DFT results

PW91 gives the tungsten phosphide WP (space group No. 187) a ΔHf of -0.40 eV per atom.

DFT-PBEsol gives Heusler MnPd2Ge (space group Fm-3m) (+3% biaxial strain in the (001) plane, other dimensions held) an electronic density of states near the Fermi level (within about 0.2 eV) of 0.544 states/eV per atom, an average electron speed at the Fermi level of 5.393 10⁵ m/s, a degree of spin polarisation around EF of -2.61 %, a maximum local spin moment of 3.866 μ_B, an elastic strain energy of 23.40 meV/atom and an average in-plane stress (σxx + σyy)/2 (tensile > 0) of 8.292 GPa.

SevenNet-0 (machine-learned potential) predicts that GaAlAsSb (space group No. 156) (on the lattice of GaAlPSb) (remark: without LO-TO splitting) has a highest phonon wavenumber at q = 0 (without LO–TO splitting) of 302 cm^-1.

WC predicts that the magnesium tin zinc oxide MgSnZn2O4 (space group No. 111) (at 12 GPa) has an average electron effective mass of 0.39 m_e.

PET-OMAD-S (machine-learned potential) predicts that the tantalum tungsten zirconium carbide Ta4WZrC6 (space group No. 156) (remark: without LO-TO splitting) has a highest phonon wavenumber at q = 0 (without LO–TO splitting) of 707 cm^-1.

RPBE gives the hafnium tantalum carbide HfTaC2 (space group No. 12) (C2/m order) a theoretical electronic band gap of 0.00 eV.

LAK gives ordered Sn0.375Si0.125Ge0.5 (space group No. 215) (+2.4% biaxial strain in the (001) plane, other dimensions held) a theoretical electronic band gap of 0.00 eV.

AM05 predicts that the barium calcium niobium oxide BaCaNb2O6 (space group No. 38) has an electronic density of states near the Fermi level (within about 0.2 eV) of 0.256 states/eV per atom.

B3LYP predicts that HfSiO4 (space group No. 216) has a theoretical minimum direct energy gap of 6.578 eV.

rVV10 gives GeSb2S4 (space group R3m) an elastic modulus C33 of 42.88 GPa, an elastic modulus C44 of 24.68 GPa and a ν_VRH of 0.256.

PBE+D3 gives the aluminum nitride AlN (space group No. 216) a volume per atom of 10.6 A^3/atom. In experiments on AlN (P63mc), the volume is 10.43 Å³/atom (diffraction).

DFT-HSE06 gives the strontium calcium titanium oxide SrCaTi2O6 (space group No. 225) a theoretical electronic band gap of 3.37 eV.

DFT-PBE predicts that the indium phosphide InP (space group No. 187) has an electronic density of states near the Fermi level (within about 0.2 eV) of 0.486 states/eV per atom, an average electron speed at the Fermi level of 8.331 10⁵ m/s, a Hill shear modulus of 21.00 GPa, an E_Hill of 56.69 GPa and an energy difference ΔE with respect to the wurtzite phase of 406.1 meV/atom. In the lab, InP (F-43m) shows a shear modulus of 34.3 GPa (isotropic average of measured elastic constants) and a Young's modulus of 89 GPa.

DFT-PBE predicts that the indium gallium arsenide In2GaAs3 (space group No. 8) (remark: doubtful) has a Hill shear modulus of 27.87 GPa, an E_Hill of 70.80 GPa, a ν_VRH of 0.270, a Vickers hardness (empirical model) of 4.208 GPa, a longitudinal sound speed in the polycrystalline material of 4.101 km s⁻¹ and a transverse sound velocity vt of the polycrystalline aggregate of 2.301 km s⁻¹.

DFT-PBE predicts that the iron nickel oxide Fe5NiO8 (space group No. 166) (-1.5% biaxial strain in the (10-10) plane) (remark: not the ground state; doubtful) has a c of 14.20 Å, a D_calc of 5.672 g/cc, a mean nearest-neighbour distance of 1.922 Å, a minimum first-shell distance around Fe of 1.897 Å, a maximum first-shell Fe–neighbour separation r_max of 1.979 Å and a lattice strain Δd/d0 of the (10-10) planes of 1.919 %.

PET-OMat-S+D3(BJ) (machine-learned potential) predicts that ZrSn2S4Se2 (space group P3m1) has a Hill shear modulus of 23.28 GPa, an E_Hill of 58.60 GPa, an elastic modulus C11 of 127.3 GPa, an elastic modulus C12 of 36.81 GPa, an elastic modulus C13 of 15.94 GPa and an elastic modulus C33 of 39.12 GPa.